First-principles data

formula	symmetry	functional	remark	theoretical band gap [eV]	experimental value
chalcopyrite MgSiP2	-	DD-RSH-CAM	-	2.2	band gap = 2.03 eV (chalcopyrite)
ZnBeO2	Pna21	HSE06	-	4.7	-
Bi3InSe6	R3m	HSE06+D3	-	0.8	Bi1.5In0.5Se3 (alloy, R-3m): band gap = 0.6 eV (film, optical)
MnV4O12	C2	r2SCAN+U	-	1.8	-
Hf(CN2)2	Pbcn	HSEsol	-	3.7	-
LaCdSbO	P4/nmm	HSE06	-	1.3	-
La2Ni3	Cmce	r2SCAN	-	0.0	-
Al2TeS2	I41md	r2SCAN+rVV10	-	3.1	-
CsK(ClO4)2	P21/m	r2SCANh	-	7.6	-
Ca2Tb3Te6	C2/m	r2SCAN+rVV10	4f levels left out	0.0	-
CsHoTe2	P63/mmc	r2SCAN+rVV10	4f levels left out	1.6	-
K4IrO4	C2/m	HSE06	-	2.4	-